Calculated properties

formula; space group; method; remark; result; observed
Cl1 O1 Ti1; Pmmn, #59; HSEsol; -; "lattice constant a 3.355 Å; lattice constant b 3.751 Å; lattice constant c 8.500 Å"; a = 3.354 Å (295 K, powder X-ray Rietveld refinement, on the paper's own axes)
FeSi-type CoSi; -; vdW-DF3-opt2; -; lattice constant a 4.414 Å; a = 4.447 Å (FeSi type (B20), X-ray diffraction)
Cl1 O1 V1; Pmmn, #59; r2SCAN+D4; -; "lattice constant a 3.296 Å; lattice constant b 3.748 Å; lattice constant c 7.993 Å"; a = 3.77, b = 3.297, c = 7.907 Å (orthorhombic Pmmn, paramagnetic, 150 K, neutron powder diffraction, on the paper's own axes)
CsInTe2; C2/c; revPBE+D3; it relaxed far from the starting structure; "lattice constant a 12.382 Å; lattice constant b 12.382 Å; lattice constant c 17.687 Å; cell angle β 95.28 degrees"; -
In1 K1 Se2; C2/c, #15; optB86b-vdW; -; "lattice constant a 11.477 Å; lattice constant b 11.479 Å; lattice constant c 15.684 Å; cell angle β 100.52 degrees"; -
α-BeSO₄; -; rVV10; -; "lattice constant a 4.476 Å; lattice constant c 6.973 Å"; a = 4.493, c = 6.894 Å (tetragonal)
LiBa4Ta3O12; P63mc; HSE06+D3; -; "lattice constant a 5.734 Å; lattice constant c 18.920 Å"; a = 5.802, c = 19.085 Å (8H perovskite)
Cs1 Cu1 S6; P1̄, #2; r2SCAN+rVV10; -; "lattice constant a 7.083 Å; lattice constant b 10.639 Å; lattice constant c 11.128 Å; cell angle α 74.41 degrees; cell angle β 86.07 degrees; cell angle γ 78.48 degrees"; -